First-principles data

Calculations on Pt5Li in P4/mmm with DFT (PBEsol) yield a bulk modulus B of 143 GPa.
Calculations on PdNi5 in Cmmm with PET-OMat-S (machine-learned potential) yield a bulk modulus B of 195 GPa.
With HSE06 hybrid DFT, we obtain for V2Os in P-3m1 a bulk modulus B of 297 GPa.
With DFT (PBEsol), we obtain for stannite Cu2HgSiTe4 in I-42m a bulk modulus B of 56 GPa.
Calculations on TaTiAu8 in Cmmm with DFT (PBEsol) yield a bulk modulus B of 176 GPa.
With rVV10, we obtain for Hf3S4Se2 in Cm a bulk modulus B of 38 GPa.
With MACE-MPA-0+D3(BJ) (machine-learned potential), we obtain for SnPbAuI7 in P1 a bulk modulus B of 15 GPa.
With PET-OMat-S (machine-learned potential), we obtain for Cu5Ge in R32 a bulk modulus B of 127 GPa.
With PET-OMat-S+D3(BJ) (machine-learned potential), we obtain for InAl2S3 in C2/m a bulk modulus B of 26 GPa.
Calculations on HfIrRh2 in P4/mmm with DFT (PBEsol) yield a bulk modulus B of 266 GPa.
With PET-OMAD-S (machine-learned potential), we obtain for ordered In0.75Ga0.25N in P-43m a bulk modulus B of 141 GPa.
With MACE-MPA-0 (machine-learned potential), we obtain for Sc2InAlN4 in Pm a bulk modulus B of 128 GPa.
Calculations on Mg2Y3Li in P4/mmm with DFT (PBEsol) yield a bulk modulus B of 39 GPa.
With EAM (force field), we obtain for PdAu7 in Fm-3m a bulk modulus B of 171 GPa.
With PET-OMAD-S (machine-learned potential), we obtain for 4H-SiC (P = 7.5 GPa) a bulk modulus B of 243 GPa. Experiment gives SiC (4H, P63mc) at ambient pressure a bulk modulus of 220 GPa (300 K).
Calculations on Cd4LaY in F-43m with DFT (PBEsol) yield a bulk modulus B of 63 GPa.
Calculations on ScCa2BiO6 in R3 with DFT (PBEsol) yield a bulk modulus B of 132 GPa.
Calculations on Ti3Nb3C4Si2 in P3m1 with PET-OMAD-S (machine-learned potential) yield a bulk modulus B of 194 GPa.
With DFT (PBEsol), we obtain for RbMgAuSe2 in Cmme a bulk modulus B of 22 GPa.
Calculations on TiNiP in P63/mmc with PET-OMat-S (machine-learned potential) yield a bulk modulus B of 171 GPa.
With r2SCAN meta-GGA, we obtain for La2MnO2 in I4/mmm (remark: not the ground state; doubtful: it relaxed to a cell whose proportions differ from the given one's by over 8%) a bulk modulus B of 44 GPa.
With DFT (PBEsol), we obtain for VCu4 in C2/m (remark: not the ground state) a bulk modulus B of 166 GPa.
Calculations on Mg2SeTe in P4/mmm with vdW-DF2 yield a bulk modulus B of 46 GPa.
With PET-MAD-S 1.6 (machine-learned potential), we obtain for Y3ZnAl2 in P4/mmm a bulk modulus B of 62 GPa.
Calculations on InBN2 in P-4m2 with DFT (PBEsol) yield a bulk modulus B of 219 GPa.
Calculations on Pd7Zn in Fm-3m with PET-MAD-S 1.6 (machine-learned potential) yield a bulk modulus B of 169 GPa.
Calculations on YHfGa6 in P4/mmm with DFT (PBEsol) yield a bulk modulus B of 90 GPa.
With DFT (PBEsol), we obtain for zinc-blende MgSe in F-43m (at 0.5 GPa) a bulk modulus B of 50 GPa. Measurements on MgSe (Fm-3m) find a bulk modulus of 62.8 GPa (powder, energy-dispersive X-ray diffraction under pressure).
With PET-MAD-S 1.6 (machine-learned potential), we obtain for Cu2Ga4As2SeS3 in C2 a bulk modulus B of 69 GPa.
Calculations on FeCoB in Ima2 with DFT (PBEsol) yield a bulk modulus B of 278 GPa.
Calculations on HfPbGe2O8 in Cmm2 with PET-MAD-S 1.6 (machine-learned potential) yield a bulk modulus B of 205 GPa.
Calculations on CsNaZrF6 in P312 with r2SCAN meta-GGA yield a bulk modulus B of 21 GPa.